Computed values

vdW-DF3-opt2 gives Bi2MnTe4 [R-3m] (remark: in its own antiferromagnetic order) a magnetic moment per atom of 0.0 μB per atom.

Experimentally, SbTeI (C2/m) has a volume of 34.63 Å³/atom (diffraction). DFT (LDA) gives SbTeI [C2/m] an average volume per atom of 33 Å^3/atom.

Experiment gives AsI3 (R-3) a = 7.19, c = 21.38 Å (DO5). DFT (LDA) predicts that AsI3 [R-3] (remark: it relaxed far from the starting structure) has a cell length a of 6.971 Å and a c of 19.449 Å.

Measurements on Mn3Ge (D0_22, I4/mmm) find a saturation moment per atom of 0.23 μB (298 K, composition Mn3.4Ge). DFT (LDA) predicts that hexagonal Mn3Ge [P63/mmc] (remark: in its own antiferromagnetic order) has a magnetic moment per atom of 0.0 μB per atom.

DFT (PBEsol) gives Cs2AgF4 [Cmce] a spin contribution to the Ag magnetic moment of 0.43 μ_B.

rev-vdW-DF2 predicts that CaTaO2N [Pmc21] has an average volume per atom of 12 Å^3/atom.

HSE06+D3 gives FeSi2 [Cmce] a spin contribution to the Fe magnetic moment of 0.00 μ_B.

In experiments on P4O10 (R3c), the volume is 14.48 Å³/atom (diffraction). PET-MAD (a learned potential that was trained on r2SCAN), at its own relaxed structure and not DFT's predicts that hexagonal P4O10 [R3c] has an average volume per atom of 15 Å^3/atom.

Experiment gives BeTe (F-43m) a bulk modulus of 66.8 GPa (zinc blende (B3), powder, 300 K). RPA gives BeTe [F-43m] (structure relaxed at the r²SCAN level) a bulk modulus B of 61 GPa.

In the lab, V2AlC (P63/mmc) shows a shear modulus of 116 GPa (polycrystal, ultrasonic speeds of sound). DFT (r2SCAN) gives V2AlC MAX phase a shear modulus of a randomly oriented polycrystal of 138 GPa, a C12 of 88.0 GPa and a C33 of 346 GPa.

As measured, CsCdInTe3 (C2/c) has a band gap of 1.78 eV (monoclinic). SCAN predicts that CsCdInTe3 [C2/c] has a calculated min. direct gap of 1.56 eV.

SCAN predicts that ureyite (NaCrSi2O6) has a C33 of 310 GPa, a C44 of 76.8 GPa and a C66 of 105 GPa.

Measurements on LiH (Fm-3m) find a highest zone-centre phonon of 592 cm⁻¹ (zone-centre TO phonon). PET-OMat, harmonic, on a structure that the potential relaxed and DFT didn't predicts that LiH [Fm-3m] (remark: without LO-TO splitting) has a highest Γ-point phonon frequency of 604 cm^-1.

Experiment gives Y3Fe5O12 (Ia-3d) a shear modulus of 78.33 GPa (garnet, cubic, 293 K, Hill average of single-crystal constants, ultrasonic pulse), a Young's modulus of 200 GPa (microwave ferrite substrate), a Poisson's ratio of 0.295 (garnet, 298 K, Hill average of single-crystal stiffnesses), a C11 of 269 GPa (garnet, single crystal, 300 K) and a C12 of 107.7 GPa (garnet, single crystal, 298 K). BLYP gives yttrium iron garnet (Y3Fe5O12) a shear modulus of a randomly oriented polycrystal of 64.3 GPa, a Young's modulus (isotropic average) of 167 GPa, a Poisson's ratio (polycrystalline average) of 0.297, a C11 of 220 GPa, a C12 of 95.7 GPa and a C13 of 95.7 GPa.

r2SCANh predicts that 1T-ZrSe2 [P-3m1] has a highest Γ-point phonon frequency including LO-TO splitting of 266 cm^-1.

As measured, SrCl2 (Fm-3m) has a bulk modulus of 33.5 GPa (fluorite, single crystal, 300 K, adiabatic, Hill average from single-crystal elastic constants, ultrasonic pulse). DFT (LDA) predicts that fluorite-type SrCl2 has a bulk modulus B of 44 GPa.

In the lab, LaSe (Fm-3m) shows a formation enthalpy of -405 kJ/mol (cubic, 298 K). DFT (PBE) gives rock salt LaSe [Fm-3m] a formation energy from the elements of -2.0 eV per atom.

DFT (r2SCAN) predicts that YSi2 [P6/mmm] has a formation energy from the elements of -0.5 eV per atom.

rev-vdW-DF2 gives InPS4 [I-4] a formation energy from the elements of -0.4 eV per atom.

Experimentally, CsH2PO4 (P21/m) has a formation enthalpy of -374 kcal/mol (298 K). revTPSS predicts that monoclinic CsH2PO4 [P21/m] has a formation energy from the elements of -1.8 eV per atom.

Experimentally, Cs2HgSn3S8 (P212121) has a band gap of 2.72 eV (orthorhombic). HSE06+D3 predicts that Cs2HgSn3S8 [P212121] has a calculated min. direct gap of 2.62 eV.

When CaO (Fm-3m) is measured, the smallest direct gap is 7.08 eV (assigned to Γ though others put the least direct gap at X, at an unstated temperature). r2SCAN0 gives rock salt CaO (structure relaxed at the r²SCAN level) a calculated min. direct gap of 6.85 eV.

Experiment gives MnS (F-43m) a = 5.611 Å (sphalerite, 298 K, X-ray diffraction). MS2 predicts that β-MnS [F-43m] has a cell length a of 5.524 Å.

Measurements on Li4GeS4 (Pnma) find a band gap of 4.13 eV (orthorhombic). LC-ωPBE gives Li4GeS4 [Pnma] (structure relaxed at the r²SCAN level) a calculated band-gap energy of 8.6 eV.